Computed values

crystal	symmetry	case	experimental value	method	remark	calculated energy band gap [eV]
In<sub>2</sub>AlN<sub>3</sub>	Imm2	-	-	PBE0@PBE	-	2.2
ordered Ge<sub>0.125</sub>Si<sub>0.875</sub>C	P3m1	under uniaxial strain of -1.5% in the [0001] direction	-	HSE06@PBE	-	2.9
β-Si<sub>3</sub>N<sub>4</sub>	-	P63/m before relaxation	Si3N4 (amorphous): band gap 5.0 eV (approximate value)	PBE	-	4.2
ordered MoS<sub>0.5</sub>Se<sub>1.5</sub>	Pmn2<sub>1</sub>	under biaxial strain of -2.4% in the (001) plane, other dimensions fixed	-	HSE06	-	1.4
In<sub>2</sub>GeSiO<sub>7</sub>	Cm	-2% isotropic strain within the (001) plane	-	HSE06@PBE	-	4.3
GeSi<sub>2</sub>O<sub>6</sub>	C222	-	-	HSE06@PBE	-	6.4
InP	-	-	band gap 1.34 eV (zincblende, 300 K, direct)	PBE0@PBE	-	2.0
CoSi	P2<sub>1</sub>3	lattice fixed to that of RhSi	-	r2SCAN	-	0.0
In<sub>2</sub>Pb	Fm-3m	lattice fixed to that of Mg<sub>2</sub>Pb	-	PBEsol	-	0.0
AgInO<sub>2</sub>	R-3m	lattice fixed to that of NaInO<sub>2</sub>	unstrained AgInO2 (3-layer polytype, R-3m): band gap 2.1 eV (powder, diffuse reflectance)	PBE+D3	-	0.0
SiO2	Cc	+2.4% shear strain between [100] and [010]	unstrained SiO2 (phase not stated): band gap 9.0 eV (indirect)	HSE06@PBE	-	7.4
PbWS<sub>2</sub>Te<sub>2</sub>	P3m1	-	-	r²SCAN+rVV10	-	0.0
anatase TiO<sub>2</sub>	I4<sub>1</sub>/amd	under uniaxial strain of +2% in the [001] direction	unstrained TiO2 (anatase, I41/amd): band gap 3.23 eV	GW (G0W0 from PBE)	-	3.7
Ag<sub>2</sub>Na<sub>2</sub>PF	P4mm	at p = 10 GPa	-	r2SCAN	-	0.0
LaI<sub>3</sub>	P6<sub>3</sub>/m	-	LaI3 (Cmcm): band gap 3.3 eV	HSE06	-	3.1
Mg<sub>2</sub>CdSnSe<sub>4</sub>	Pmm2	-	-	SCAN	doubtful: so small a gap may close between the k-points	0.1